monoclinic CaGeP$_{2}$S$_{6}$ (P2$_{1}$) / r²SCAN+rVV10 / low-frequency dielectric constant 18.1
monoclinic Sb(TeO$_{3}$)F (P2$_{1}$) / r²SCAN+D4 / low-frequency dielectric constant 14.8
kesterite Cu2ZnGeS4 (I-4) / r²SCAN+rVV10 / low-frequency dielectric constant 10.3
cubic Ga$_{4}$SiS$_{4}$ (Pa$\bar{3}$) / r²SCAN+rVV10 / low-frequency dielectric constant 10.7
Na3As-type Na$_{3}$Sb / r²SCAN+rVV10 / low-frequency dielectric constant 12.3
rhombohedral Rb$_{2}$Na$_{3}$Nb$_{5}$O$_{15}$ (R3c) / r²SCAN+rVV10 / low-frequency dielectric constant 42.6
CsTlSe (P63mc) / DFT-r2SCAN / low-frequency dielectric constant 9.7
hexagonal AgSCN (P6$_{3}$mc) / DFT-r2SCAN / low-frequency dielectric constant 6.2
orthorhombic BiOI (Pnma) / r²SCAN+rVV10 / low-frequency dielectric constant 26.8
rhombohedral PbHfO$_{3}$ (R3c) / DFT-r2SCAN / low-frequency dielectric constant 65.0 [expt.: PbHfO3 (Pbam): static permittivity 90 (powder)]
monoclinic Pr$_{4}$O$_{5}$Se (Cm) / DFT-r2SCAN / low-frequency dielectric constant 28.1
rhombohedral Cs$_{3}$RbAgI$_{3}$ (R$\bar{3}$m) / r²SCAN+rVV10 / low-frequency dielectric constant 7.5
monoclinic ZrGe$_{2}$O$_{6}$ (C2) / DFT-r2SCAN / low-frequency dielectric constant 6.0
rhombohedral La$_{2}$SiCl$_{2}$ (R$\bar{3}$m) / r²SCAN+D4 / low-frequency dielectric constant 28.5
M'-YTaO$_{4}$ / DFT-HSE06 / low-frequency dielectric constant 16.2
monoclinic Ca(SCN)$_{2}$ (C2/c) / r²SCAN+rVV10 / low-frequency dielectric constant 7.2
parascandolaite (KMgF$_{3}$) / DFT-r2SCAN / low-frequency dielectric constant 6.2 [expt.: static permittivity 5.98]
orthorhombic CsNaCuI$_{3}$ (Cmcm) / r²SCAN+rVV10 / low-frequency dielectric constant 6.1
trigonal Tl$_{2}$Sb$_{2}$S (P31m) / r²SCAN+rVV10 / low-frequency dielectric constant 21.7
tetragonal CsAuO (I4/mmm) / DFT-r2SCAN / low-frequency dielectric constant 7.3
Na2Sr(CO3)2 (P1) / DFT-r2SCAN / low-frequency dielectric constant 6.8
RbAgSb2Te4 (R-3m) / r²SCAN+rVV10 / low-frequency dielectric constant 73.3
TiO2 (Pmmn) / r²SCAN+D4 / low-frequency dielectric constant 29.3 [expt.: TiO2 (phase not stated): static permittivity 96 (ceramic)]
rhombohedral BaCN$_{2}$ (R$\bar{3}$m) / DFT-HSE06 / low-frequency dielectric constant 9.1